GeB₃O₆ (P2₁/c) | r²SCAN | average volume per atom 13.5 Å³ per atom
Co₁₅Hf₈Sc₉ (Fm3̄m) | r²SCAN | largest atomic magnetic moment 1.29 μ_B | μ0M 0.21 T | abs((N_↑ − N_↓)/(N_↑ + N_↓)) at EF 69 % | magnetic energy difference ΔE = E_other − EFM (lowest-energy other order) 48 meV per magnetic atom
Be₂SrP₂ (I4/mmm) | derived from a search for surface states (r²SCAN) | surface band gap as a percentage of the bulk gap at the semi-local level 98 %
Nb₃₅MnN₁₈ (Cm) | PBEsol | crystallographic density Dx 8.35 g/cm³ | E_compound − E_competing phases 22 meV atom⁻¹ | total density of states (TDOS) at EF 0.42 per eV per atom
Ni₄PbCa₉Li₂Si₈O₃₂ (P1) | HSE06 | calculated minimum direct band gap 2.65 eV
Cu₂Ni₅NbTe₂ (I4/mmm), (001)-oriented surface | r²SCAN | γ_surf 0.43 J m-2
Zn₂Cd₂PSe₂Br (P3̄m1) | r²SCAN+rVV10 | shear modulus of elasticity 18 GPa | Young modulus 48 GPa
Li2Mg5Ga4Te12 (I-4) | r²SCAN | crystallographic density Dx 4.38 g/cm³ | E_compound − E_competing phases 12 meV atom⁻¹ | cohesive energy Ec 2.99 eV per atom
VGd₂O₂Se₂ (R3̄m) | HSE06 | calculated minimum direct band gap 2.86 eV | calculated band-gap energy (incl. SOC) 2.68 eV
Cu₂GdO₄ (C2/c) | r²SCAN+U | E_f -1.89 eV per atom
V₂Cr₂Tl₃KCl₁₀F₂ (P1) | r²SCAN | B0 16 GPa
Te2Se (P-3m1) | r²SCAN | crystallographic density Dx 6.42 g/cm³ | E_compound − E_competing phases 110 meV atom⁻¹ | cohesive energy Ec 2.26 eV per atom | total density of states (TDOS) at EF 0.34 per eV per atom
Hf₅N₄Te₄ (P2/m), (100)-oriented surface | PBEsol | γ_surf 0.39 J m-2
Ti2W (P-3m1), (0001) surface | r²SCAN | γ_surf 2.25 J m-2
iron palladium (R3̄m) | r²SCAN | average volume per atom 13.8 Å³ per atom
OsAsP (Pbca) | r²SCAN | calculated energy gap 0.00 eV
GaAlB₂O₆ (R3̄) | r²SCAN+rVV10 | E_f -2.71 eV per atom
Re₃B₄ (Cmcm), (131)-oriented surface | r²SCAN | γ_surf 3.55 J m-2
strontium fluoroberyllate (P2₁/c), ion: Mn2+, site: Sr | r²SCAN+U, scaled to measurement | Mn²⁺ luminescence energy from r2SCAN+U 2.37 eV
Mg3Nb6O11 (P-3m1) | HSE06 | calculated energy gap 1.22 eV
Th₃CeO₈ (Pm3̄m) | r²SCAN | B0 197 GPa
Zn₂Mo₂Ti₅C₆ (R3̄m) | r²SCAN | B0 213 GPa
Zn₅Ba₄As₄O₃ (Pmna), (100)-oriented surface | r²SCAN (remark: may be polar) | γ_surf 0.72 J m-2
Sc₆PtCl₁₀ (P1̄) | HSEsol | E_f -2.04 eV per atom
NbCd₂SbO₇ (Imma) | harmonic phonons in HSE06 (as a correction to r²SCAN's) | lowest ω_opt(Γ) from HSE06 (< 0 if imaginary) -77 1/cm | HSE06 hybrid-functional frequency of the top Gamma-point mode excluding the LO shift 909 1/cm | wavenumber of the softest cell-doubling phonon with the HSE06 hybrid functional (negative when imaginary) -63 1/cm | frequency of the most unstable phonon mode in HSE06 (negative, or 0 if all modes are stable) -77 1/cm | highest HSE06 phonon frequency 922 1/cm
cubic palladium diselenide, (100)-oriented surface | r²SCAN | vacuum work function 4.99 eV [lab value: PdSe2 (puckered pentagonal layered, Pbca): work function = 4.88 eV (film, 20 layers, Kelvin probe force microscopy)]
NH4TlGe2Cl6 (Pc) | r²SCAN+rVV10 | average volume per atom 20.8 Å³ per atom
Be2Zn3Al5As5Te5 (P-4) | r²SCAN | E_f -0.54 eV per atom
InCs₃O₃ (P1̄) | HSE06 | average volume per atom 25.8 Å³ per atom
In₃CsBr₆ (Pnnm), (111)-oriented surface | r²SCAN+rVV10 (remark: perhaps lowered by a distortion) | γ_surf 0.21 J m-2
MnCo5Pt4 (C2/m), (310) surface | r²SCAN | γ_surf 1.82 J m-2
AlInAu₂Th (P4/nmm) | r²SCAN | B0 113 GPa